When 3C-SiC:NV⁻ with one back C is calculated with VASP (PBE), the zero-field splitting D is 2031 MHz and the rhombic splitting E is 398 MHz. When PtBiSb (space group P213, cubic) is calculated with r2SCAN+rVV10, the density is 12.11 g/cm³, the energy above competing phases is 10 meV/atom, the cohesive energy is 4.21 eV/atom and the states at Fermi level is 0.17 per eV per atom. We ran our DFT code (r2SCAN) on TiN/2.75 nm HfO2/0.4 nm SiO2 (cap plane: 1 Sc + 1 Y, O-plane vacancies: 3, contact-plane vacancies: 4) and found that its threshold voltage is 0.540 V, its log10 of the gate leakage is -7.93 A/cm², its channel charge is 2.45 10¹²/cm² and its effective work function is 4.74 eV. When PbZrS3 (space group Pnma, orthorhombic) is calculated with DFT-HSE06, the computed band gap is 2.02 eV. When SrSc5Ru4 (space group P4/nmm, tetragonal) is calculated with DFT-r2SCAN, the energy of formation is -0.46 eV per atom. We ran DFT-r2SCAN on K2TaF7 (space group P21/c, monoclinic) and found that its volume is 15.6 Å³ per atom. Experimentally, K2TaF7 (P21/c) has a volume of 15.84 Å³/atom (diffraction). When TlSbF6 (space group R-3, rhombohedral) is calculated with optB86b-vdW, the energy of formation is -2.33 eV per atom. We ran r2SCAN+rVV10 on skutterudite RhAs3 and found that its volume is 19.0 Å³ per atom. As measured, it has a volume of 18.86 Å³/atom (diffraction). We ran DFT-r2SCAN on Si: the Si(001) surface with 1 P and 2 H added, and 2 Si removed, structure 76574b and found that its energy from the start is -0.27 eV. We ran DFT-HSE06 on CoAl3O6 (space group R3, rhombohedral) and found that its computed least direct gap is 4.82 eV. We ran DFT-r2SCAN on the (112) surface of LaMgSn (space group Pnma) and found that its surface energy is 0.84 J/m². We ran DFT-r2SCAN on BaPoO3 (space group Pna21, orthorhombic) and found that its energy of formation is -1.97 eV per atom. We ran DFT-HSE06 on CsCuThTe3 (space group Cmcm) and found that its computed least direct gap is 1.81 eV. We ran DFT-r2SCAN on CuSe2 (space group Pnnm) and found that its net moment is 0.00 μB per atom. When the (0001) surface of Pd2PtSn3 (space group P63/mcm, hexagonal) is calculated with RPBE, the adsorption energy of C by RPBE is 3.09 eV. When the (210) surface of PaRu (space group Pm-3m, cubic) is calculated with DFT-PBE (remark: perhaps lowered by a distortion), the surface energy is 1.05 J/m². We ran VASP (PBEsol with hybrid band edges) on CuGaS2 grown in a hydrogen ambient (10^−1.5 bar, 950 °C, anion share 1, Cu share 1) with Cd at a doping level of 10^18.5 cm⁻³ and given a post-growth anneal at 375 °C (remark: hydrogen from H2 or its compound with the anion, whichever gives it the lower chemical potential) and found that its log10 of the holes per cm³ is 18.31, its log10 of the compensating charge per cm³ is 19.55 and its supersaturation is -0.634 eV. When NaSbF4 (space group Cmm2, orthorhombic) is calculated with DD-r2SCANH with spin-orbit coupling, the computed band gap is 7.12 eV. When Ba3Ta2O8 (space group R-3m, rhombohedral) is calculated with DFT-r2SCAN, the energy of formation is -3.23 eV per atom. We ran r2SCAN+rVV10 on YBi2O4I (space group P4/mmm) and found that its net moment is 0.00 μB per atom. We ran DFT-r2SCAN on the (103) surface of Pd6P (space group I4/mmm) and found that its surface energy is 1.57 J/m². We ran a fit to the RPA's screening (on r2SCAN's bands) on LiSnBr3 (space group R3c, rhombohedral) and found that its inverse range of the screening is 1.15 Å⁻¹. We ran DFT-r2SCAN on Rb2CaH4 (space group I4/mmm, tetragonal) and found that its density is 2.41 g/cm³ and its cohesive energy is 2.28 eV/atom. We ran PBE0 on C11H9O10 (space group P-3, trigonal) and found that its volume is 13.6 Å³ per atom.